DFT results

PBE0 predicts that LiBaCl$_{3}$ (Imma) has a theoretical energy gap of 6.82 eV.

r2SCAN+rVV10 gives Cs4SnSiP4 (I222) a theoretical energy gap of 1.32 eV.

HSE06 predicts that Ba$_{3}$Pb$_{2}$Cl$_{10}$ (Pnma) has a theoretical energy gap of 5.27 eV.

DD-RSH-CAM with spin-orbit coupling gives K3SbS4 (I-43m) a theoretical energy gap of 4.56 eV.

As measured, CoAsS (cobaltite, Pca21) has a band gap of 0.5 eV. HSE06 predicts that cobalt arsenide sulfide (CoAsS) (Pmn2$_{1}$) has a theoretical energy gap of 0.82 eV.

HSE06 predicts that Sr$_{2}$TiGeO$_{6}$ (Fm$\bar{3}$m) has a theoretical energy gap of 4.40 eV.

HSE06 gives AgSnTeI (P3m1) a theoretical energy gap of 1.34 eV.

r2SCAN+rVV10 predicts that Cs2HgPdCl6 (I4/mmm) has a theoretical energy gap of 1.11 eV.

HSE06 predicts that cadmium gallium telluride (CdGa$_{2}$Te$_{4}$) (I$\bar{4}$2m) has a theoretical energy gap of 1.23 eV.

PBEsol predicts that LiPdBe (P4/nmm) has a theoretical energy gap of 0.00 eV.

HSE06 predicts that Tb2GeTe (R-3m) (remark: 4f levels left out) has a theoretical energy gap of 0.00 eV.

HSE06 gives CsInH$_{4}$ (I4$_{1}$/amd) a theoretical energy gap of 4.85 eV.

r2SCAN+rVV10 gives MnTlAs (P4/nmm) a theoretical energy gap of 0.00 eV.

HSE06 predicts that LuBi$_{2}$O$_{4}$Cl (P4/mmm) has a theoretical energy gap of 2.47 eV.

HSE06 predicts that LiCoS$_{2}$ (P$\bar{3}$m1) has a theoretical energy gap of 1.79 eV.

GW (G0W0 from PBE) predicts that K$_{2}$Sb$_{2}$B$_{2}$O$_{7}$ (P$\bar{3}$m1) (start: PBE) has a theoretical energy gap of 4.53 eV.

HSE06 predicts that NbSeCl (R3m) has a theoretical energy gap of 1.49 eV.

HSE06 predicts that CsZnCl3 (Amm2) has a theoretical energy gap of 5.18 eV.

HSE06 predicts that LaV$_{3}$O$_{9}$ (P2$_{1}$/m) has a theoretical energy gap of 4.20 eV.

HSE06 gives yttrium oxide bromide (YOBr) (R$\bar{3}$m) a theoretical energy gap of 4.88 eV.

HSE06 gives sodium antimony hexafluoride (NaSbF$_{6}$) (Fm$\bar{3}$m) a theoretical energy gap of 7.74 eV.

Experimentally, NaRhO2 (R-3m) has a band gap of 1.8 eV (298 K, UV-vis diffuse reflectance). HSE06 predicts that O3-NaRhO$_{2}$ (R$\bar{3}$m) has a theoretical energy gap of 3.22 eV.

HSE06 predicts that Ba$_{2}$CaCl$_{6}$ (P$\bar{6}$2m) has a theoretical energy gap of 5.38 eV.

Experiment gives LiGaO2 (orthorhombic, Pna21) a band gap of 5.6 eV. r2SCAN+rVV10 predicts that lithium metagallate (LiGaO$_{2}$) (P$\bar{4}$m2) has a theoretical energy gap of 3.68 eV.